Calculated properties

Crystal & Space group & System & Functional & Remark & ω$_{max}$(Γ) [cm^-1] & measured \\
\hline
Li$_2$PtSb & F$\bar{4}$3m, cubic & - & PBEsol & without LO-TO splitting & 372 & - \\
MnCoF$_6$ & R$\bar{3}$, rhombohedral & - & HSE06 & not the ground state; without LO-TO splitting & 629 & - \\
V$_2$AlC MAX phase & - & -1% strain applied along the [11$\bar{2}$0] axis & HSE06 & without LO-TO splitting & 724 & - \\
α-AgGaO$_2$ & R$\bar{3}$m, rhombohedral & +2% strain applied along the [11$\bar{2}$0] axis & PET-OMAD-S (machine-learned potential) & without LO-TO splitting & 636 & unstrained AgGaO2 (3-layer polytype, R-3m): highest zone-centre phonon 674 cm⁻¹ (powder, Raman) \\
HfAl$_2$Mn$_3$ & P4/mmm, tetragonal & - & HSE06 & without LO-TO splitting & 272 & - \\
ordered Rb$_{0.5}$Na$_{0.5}$ZnAs & P$\bar{3}$m1, trigonal & using the RbNaZn$_2$P$_2$ cell parameters & PBEsol & without LO-TO splitting & 298 & - \\
Pt$_2$RhAl & P4/mmm, tetragonal & - & MACE-MPA-0 (machine-learned potential) & without LO-TO splitting & 217 & - \\
CuGePS & R3m, rhombohedral & - & PET-OMAD-S (machine-learned potential) & without LO-TO splitting & 398 & - \\